Computed values

We ran MACE-MPA-0 (machine-learned potential) on WC in Fm-3m (-1% biaxial strain in the (110) plane) and found that its volume is 10.1 Å³ per atom. As measured, unstrained WC (P-6m2) has a volume of 10.38 Å³/atom (diffraction).
When NbSiC2 in P63mc is calculated with PET-OMat-S (machine-learned potential), the volume is 12.5 Å³ per atom.